Q: What does PBE give for La1 S3 Y1 (P3m1, No. 156) (+2.4% uniaxial strain parallel to [0001])?
A: The average volume per atom is 25 A^3/atom.

Experiment gives BP (F-43m) an electron mass of 0.67 m_e (zincblende, 300 K).
Q: What does r²SCAN give for cubic BP?
A: The electron effective mass is 0.30 mₑ.

Task: estimate the rSCAN result for Ag1 Ta2 (P-3m1, No. 164) (using the Mo2Ag cell parameters).
Answer: computed band gap Eg 0.0 eV

Experimentally, PbS (Fm-3m) has a band gap of 0.41 eV (bulk).
Q: What does PBEsol give for galena (PbS) (Fm-3m) (remark: doubtful: the gap is so narrow that the bands may be crossed or inverted)?
A: The computed band gap Eg is 0.1 eV.

Task: estimate the GFN1-xTB (tight binding) result for ordered In0.25Ga0.75N (P3m1, No. 156).
Answer: lowest zone-center optical phonon frequency (negative if imaginary) 58.27 cm^-1

Task: estimate the PBE result for Se5 Ta1 V1 (Pmn2_1, No. 31) (remark: doubtful).
Answer: harmonic mean of the directional hole effective masses 0.743 mₑ

When Cu (Fm-3m) is measured, the bulk modulus is 138 GPa (293 K).
Q: What does r²SCAN give for Cu (Fm-3m, No. 225)?
A: The bulk modulus is 164 GPa.

Task: estimate the PBEsol result for Al1 Ru2 Ti1 (P4/mmm, No. 123) (ε = +3% along [001], all other strain components zero).
Answer: electronic density of states near the Fermi level (within about 0.2 eV) 0.631 states/eV per atom, avg. Fermi velocity vF 3.831 10⁵ m/s, elastic strain energy 14.09 meV/atom and stress along the uniaxial loading direction (positive for tension) 10.58 GPa

Q: What does PBEsol give for PdNiIn3 (P3m1)?
A: The a-axis length is 4.439 Å, the lattice constant c is 5.426 Å, the density is 9.138 g/cc, the nearest-neighbor distance averaged over all atoms is 2.680 Å, the minimum distance from In to its nearest neighbors is 2.644 Å and the maximum first-shell In–neighbour separation r_max is 3.300 Å.

Task: estimate the PBE result for Gd2S3-type Sc2O3.
Answer: electron effective mass 0.94 mₑ

Q: What does PBE give for AuAgAl4 (Cccm) (remark: doubtful: it includes the strain energy of another functional's geometry)?
A: The E_f is -0.1 eV/atom.

Q: What does PBE give for Ge2 Hf1 O6 Si1 (P4/mmm, No. 123)?
A: The computed band gap Eg is 1.1 eV.

Task: estimate the PBE result for a nanosheet of S2 Se2 Sn1 Ti1 (+4.5% in-plane biaxial strain).
Answer: total DOS at the Fermi energy 0.234 states/eV per atom, elastic strain energy 29.39 meV/atom and mean in-plane stress (σxx + σyy)/2 (negative in compression) 2.476 N/m

Task: estimate the PET-MAD-S 1.6 (machine-learned potential) result for In1 N3 Sc2 (I4/mmm, No. 139) (biaxial ε∥ = -1.5%, (001) plane).
Answer: elastic strain energy 6.459 meV/atom and average in-plane stress (tensile positive) -6.099 GPa

Q: What does PBE give for CaPbTi2O6 (P4mm)?
A: The harmonic mean of the directional hole effective masses is 0.796 mₑ.

In experiments on CuAlO2 (P63/mmc), the volume is 9.99 Å³/atom (diffraction).
Task: estimate the LDA result for 2H-CuAlO2 (P63/mmc).
Answer: average volume per atom 10 A^3/atom

Q: What does PBEsol give for N2 V1 W1 (C2/c, No. 15)?
A: The density is 11.80 g/cc, the nearest-neighbor distance averaged over all atoms is 2.101 Å, the a-axis length is 5.556 Å, the b-axis lattice constant is 9.636 Å, the lattice constant c is 5.524 Å and the ∠(a, c) of the conventional cell is 90.09 deg.

Task: estimate the EAM (force field) result for NiAg3 (Pm-3m) (on the lattice of PtAg3).
Answer: bulk modulus 117 GPa

Task: estimate the PBE result for a nanosheet of Nb5 S8 (+1.6% in-plane biaxial strain).
Answer: computed band gap Eg 0.0 eV

Experimentally, unstrained O4 Si1 Zr1 (body-centred tetragonal, I41/amd) has a band gap of 6.5 eV (approximate experimental value).
Q: What does HSE06@PBE give for O4 Si1 Zr1 (Cmmm, No. 65) (using the ZrGeO4 cell parameters)?
A: The computed band gap Eg is 3.3 eV.

Task: estimate the PBE+D3(BJ) result for B5 N6 Sc1 (R32, No. 155) (at p = 1.5 GPa).
Answer: harmonic mean of the directional hole effective masses 2.637 mₑ

Measurements on unstrained Ni1 O4 W1 (P2/c) find a volume of 10.65 Å³/atom (diffraction).
Task: estimate the PET-OMat-S (machine-learned potential) result for Ni1 O4 W1 (P2/c, No. 13) (biaxial ε∥ = -1.5%, (001) plane).
Answer: average volume per atom 11 A^3/atom

Q: What does PBE+D3 give for Cl1 Cs2 F1 (R-3m, No. 166) (biaxial ε∥ = +1.2%, (0001) plane)?
A: The elastic strain energy is 0.655 meV/atom and the average in-plane stress (tensile positive) is 0.240 GPa.

Task: estimate the MACE-MPA-0 (machine-learned potential) result for P1 Sb1 Sn1 Zn1 (Pmm2, No. 25).
Answer: bulk modulus 55 GPa